Simulation summary

crystal	space group	system	functional	V/N [Å³/atom]	experimental value
LiVS2	P-3m1	-	DFT (PBEsol)	14.3	volume = 15.19 Å³/atom (diffraction)
GeO2Pb	#99	-	rev-vdW-DF2	16.5	-
Ru2SnTa	#225	-	r2SCAN meta-GGA	16.0	-
AgInSe2	#160	-	DFT-LDA	27.2	AgInSe2 (I-42d): volume = 27.27 Å³/atom (diffraction)
GaInO3	#161	+0.8% biaxial strain parallel to (11-20)	PET-MAD-S 1.6 (machine-learned potential)	11.1	unstrained GaInO3 (P63/mmc): volume = 11.42 Å³/atom (diffraction)
ordered Hf0.8Zr0.2N	#87	-	DFT (PBEsol)	11.4	-
Cd2Te3Zn	#44	-	DFT (PBEsol)	31.9	-
Ge2NbO8Zr	#115	at a pressure of 3 GPa	SevenNet-l3i5 (machine-learned potential)	10.9	-
1T-PtSe2	P-3m1	-2% uniaxial strain along [0001]	PBE+D3(BJ)	19.5	unstrained PtSe2 (P-3m1): volume = 20.18 Å³/atom (diffraction)
InGaTeSe	Ima2	-	DFT (PBEsol)	26.6	-
Bi2LiNbO6	#6	-	DFT (PBEsol)	16.1	-
C15 CaPt2	-	-	r2SCAN meta-GGA	18.7	-
ordered Zr0.5Ti0.5Si	#59	at a pressure of 12 GPa	PET-OMat-S (machine-learned potential)	15.3	-
Sb2S2Te	I4/mmm	at 1.5 GPa	PET-MAD-S 1.6 (machine-learned potential)	24.9	-
Si3Ge5	P-43m	-	DFT (PBEsol)	22.0	-
ordered CdS0.5Se0.5	#31	-	DFT (PBE)	27.9	-
RhCuAl4	Cmmm	at 10 GPa	DFT (PBEsol)	15.1	-
IrLi2O6Re	#146	-	DFT (PBEsol)	9.9	-
hcp Ni	P63/mmc	-	revPBE	11.0	Ni (Fm-3m): volume = 10.94 Å³/atom (diffraction)
zinc-blende Si0.5Ge0.5	-	-1% biaxial strain parallel to (001)	r2SCAN meta-GGA	21.0	-
ordered Sn0.125Ge0.875	#8	+1% biaxial strain parallel to (001)	DFT (PBE)	26.1	-
Br3Cl3TiZr	#157	-	vdW-DF-C09	25.3	-
Zr2CoCu	Pm	-	PET-OMat-S (machine-learned potential)	17.0	-
GaO6Sc3	#146	+2.4% axial strain in the [1-100] direction	DFT-LDA	10.9	-